| Compound | Symmetry | Case | Method | Remark | Result | experiment |
|---|---|---|---|---|---|---|
| MoGe<sub>11</sub>N<sub>16</sub> | P2/m | - | TPSS | doubtful: the moment doesn't fit the electron count, so bands are partly filled on this k-mesh | theoretical largest spacing between adjacent energy levels near the Fermi level 0.716 eV; theoretical HOMO-LUMO gap 0.000 eV | - |
| Ga<sub>3</sub>P<sub>2</sub>As | P3m1 | In substituting for Ga (site 2 of 6), sublattice concentration 1/24 | HSE06 hybrid DFT | - | theoretical largest spacing between adjacent energy levels near the Fermi level 1.729 eV; theoretical HOMO-LUMO gap 1.729 eV | - |
| RbAuS<sub>2</sub>O<sub>8</sub> | P-1 | neutral missing O atom (site 2 of 4), simulation box of 36 atoms | GGA-PBEsol | doubtful | theoretical largest spacing between adjacent energy levels near the Fermi level 2.556 eV | - |
| GaAl<sub>5</sub>P<sub>3</sub>Sb<sub>3</sub> | Pmm2 | - | r2SCAN meta-GGA | - | theoretical largest spacing between adjacent energy levels near the Fermi level 0.459 eV; theoretical HOMO-LUMO gap 0.459 eV | - |
| CsNaTiO<sub>3</sub> | Cmcm | Ga substituting for Ti, sublattice concentration 1/8 | r2SCAN meta-GGA | - | theoretical largest spacing between adjacent energy levels near the Fermi level 3.378 eV; theoretical HOMO-LUMO gap 0.293 eV | - |
| zincblende ZnSe | - | Ge substituting for Zn, sublattice concentration 1/16 | HSE06 hybrid DFT | - | theoretical largest spacing between adjacent energy levels near the Fermi level 1.501 eV; theoretical HOMO-LUMO gap 1.501 eV | undoped ZnSe (F-43m): band gap = 2.6 eV (300 K) |
| CrIn<sub>2</sub>SbO<sub>8</sub> | Cmmm | S substituting for O (next to 1 Cr), sublattice concentration 1/16 | HSE06 hybrid DFT | doubtful: the cells may differ in a second way, such as a distortion that only some of them made, so their differences needn't come from the stated change | theoretical largest spacing between adjacent energy levels near the Fermi level 1.489 eV; theoretical HOMO-LUMO gap 1.489 eV | - |
| SrMgS<sub>2</sub>O<sub>8</sub> | R-3 | neutral native O interstitial, simulation box of 48 atoms | HSE06 hybrid DFT | - | theoretical largest spacing between adjacent energy levels near the Fermi level 7.410 eV; theoretical HOMO-LUMO gap 7.410 eV | - |
| Sr<sub>2</sub>CN<sub>2</sub>ClBr | Cm | - | GGA-PBEsol | - | theoretical largest spacing between adjacent energy levels near the Fermi level 4.173 eV; theoretical HOMO-LUMO gap 4.173 eV | - |
| BSe | - | sheet | HSE03 | - | theoretical largest spacing between adjacent energy levels near the Fermi level 3.333 eV; theoretical HOMO-LUMO gap 3.333 eV | - |
| SiC<sub>2</sub>N<sub>4</sub> | Pn-3m | Ge substituting for C, sublattice concentration 1/16 | PBEsol+D3(BJ) | - | theoretical largest spacing between adjacent energy levels near the Fermi level 2.634 eV; theoretical HOMO-LUMO gap 2.634 eV | - |
| hexagonal La<sub>2</sub>O<sub>3</sub> | - | H substituting for O (4-fold site), sublattice concentration 1/27 | LC-ωPBE | - | theoretical largest spacing between adjacent energy levels near the Fermi level 6.027 eV; largest local spin magnetic moment μ<sub>spin</sub> 0.067 μB | undoped La2O3 (P-3m1): band gap = 5.5 eV (optical edge) |
| K2NaFeO3 | Cmme | S substituting for O (next to 1 Fe), 1 in 12 | HSE06 hybrid DFT | - | theoretical largest spacing between adjacent energy levels near the Fermi level 3.869 eV; theoretical HOMO-LUMO gap 3.869 eV; net spin magnetization integrated over the cell 0.000 μB; largest local spin magnetic moment μ<sub>spin</sub> 3.871 μB | - |
| Ag<sub>2</sub>InGaO<sub>4</sub> | P-3m1 | - | PBEsol+D3(BJ) | - | theoretical largest spacing between adjacent energy levels near the Fermi level 0.363 eV; theoretical HOMO-LUMO gap 0.363 eV | - |
| wolframite-type NiMoO<sub>4</sub> | P2/c | Al substituting for Ni, sublattice concentration 1/4 | B3LYP | not the ground state; doubtful: the cell isn't fully relaxed | theoretical largest spacing between adjacent energy levels near the Fermi level 2.084 eV; theoretical HOMO-LUMO gap 0.000 eV; net spin magnetization integrated over the cell 5 μB; largest local spin magnetic moment μ<sub>spin</sub> 1.672 μB | undoped NiMoO4 (P2/c): band gap = 1.7 eV (polycrystal, 295 K, optical reflectance edge) |
| Fr3K2AgSb2 | R-3m | Sn substituting for Sb, 1 in 8 | BEEF-vdW | - | theoretical largest spacing between adjacent energy levels near the Fermi level 0.279 eV; theoretical HOMO-LUMO gap 0.000 eV | - |
| Na<sub>2</sub>CaP<sub>2</sub>O<sub>7</sub> | P-1 | Ge substituting for P (site 2 of 2), sublattice concentration 1/8 | HSE06 hybrid DFT | - | theoretical largest spacing between adjacent energy levels near the Fermi level 4.226 eV; theoretical HOMO-LUMO gap 2.263 eV; net spin magnetization integrated over the cell 1 μB; largest local spin magnetic moment μ<sub>spin</sub> 0.777 μB | - |
| LaCO | C2/m | Y substituting for La, sublattice concentration 1/8 | HSE06 hybrid DFT | - | theoretical largest spacing between adjacent energy levels near the Fermi level 4.445 eV; theoretical HOMO-LUMO gap 4.445 eV | - |
| Sb<sub>2</sub>AsS<sub>2</sub> | C2/m | In substituting for Sb (3-fold site), sublattice concentration 1/12 | HISS | - | theoretical largest spacing between adjacent energy levels near the Fermi level 1.227 eV; theoretical HOMO-LUMO gap 1.227 eV | - |
| Sr<sub>3</sub>Al<sub>2</sub>P<sub>4</sub> | C2/c | - | DD-r²SCANH | - | theoretical largest spacing between adjacent energy levels near the Fermi level 2.262 eV; theoretical HOMO-LUMO gap 2.262 eV | - |
| beta-TeO<sub>3</sub> | - | Ta substituting for Te, sublattice concentration 1/8 | HSE06 hybrid DFT | - | theoretical largest spacing between adjacent energy levels near the Fermi level 2.874 eV; theoretical HOMO-LUMO gap 0.000 eV; net spin magnetization integrated over the cell 1 μB; largest local spin magnetic moment μ<sub>spin</sub> 0.068 μB | undoped TeO3 (VF3-type rhombohedral (phase I, beta-TeO3), R-3c): band gap = 3.25 eV (powder) |
| In<sub>2</sub>Ga<sub>5</sub>PAs<sub>6</sub> | R3m | - | HSE06 hybrid DFT | - | theoretical largest spacing between adjacent energy levels near the Fermi level 0.706 eV; theoretical HOMO-LUMO gap 0.706 eV | - |
| Ba<sub>3</sub>As<sub>2</sub>P | P-62m | neutral P antisite on the As site, simulation box of 36 atoms | r²SCAN+D4 | - | theoretical largest spacing between adjacent energy levels near the Fermi level 0.652 eV; theoretical HOMO-LUMO gap 0.652 eV | - |
| HgMnF<sub>6</sub> | R-3 | neutral missing Hg atom, simulation box of 32 atoms | GGA-PBEsol | - | theoretical largest spacing between adjacent energy levels near the Fermi level 1.367 eV; theoretical HOMO-LUMO gap 0.000 eV | - |